* rubidium superoxide (space group Immm): DFT-r2SCAN volume 19.6 Å³/atom; vs expt.: RbO2 (I4/mmm): volume = 21.23 Å³/atom (diffraction)
* Ta₅Se₂ (space group I4/mmm): vdW-DF3-opt2 volume 18.7 Å³/atom